DFT results

When ZnCr2O4 (Fd-3m) is measured, the linear thermal expansion coefficient is 7.1 10⁻⁶/K (spinel, mean value). At the a learned potential, quasi-harmonic to first order, on a structure that the potential relaxed and DFT didn't level, zinc chromite in Fd-3m shows an axial thermal expansivity (1/c)(dc/dT) at 300 K from an ML potential of 4.7 10⁻⁶/K.

In experiments on ZnAl2O4 (Fd-3m), the linear thermal expansion coefficient is 8.7 10⁻⁶/K (spinel, listed for 800 °C). According to a learned potential, quasi-harmonic to first order, on a structure that the potential relaxed and DFT didn't, zinc aluminate spinel in Fd-3m has an axial thermal expansivity (1/c)(dc/dT) at 300 K from an ML potential of 5.3 10⁻⁶/K.

At the a learned potential, quasi-harmonic to first order, on a structure that the potential relaxed and DFT didn't level, sulvanite Cu3NbS4 in P-43m shows an axial thermal expansivity (1/c)(dc/dT) at 300 K from an ML potential of 13.1 10⁻⁶/K.

When CaZrO3 (Pnma) is measured, the linear thermal expansion coefficient is 15.1 10⁻⁶/K (along c, 298 to 1675 K, high-temperature X-ray diffraction). At the a learned potential, quasi-harmonic to first order, on a structure that the potential relaxed and DFT didn't level, orthorhombic calcium zirconium trioxide in Pnma shows an axial thermal expansivity (1/c)(dc/dT) at 300 K from an ML potential of 11.8 10⁻⁶/K.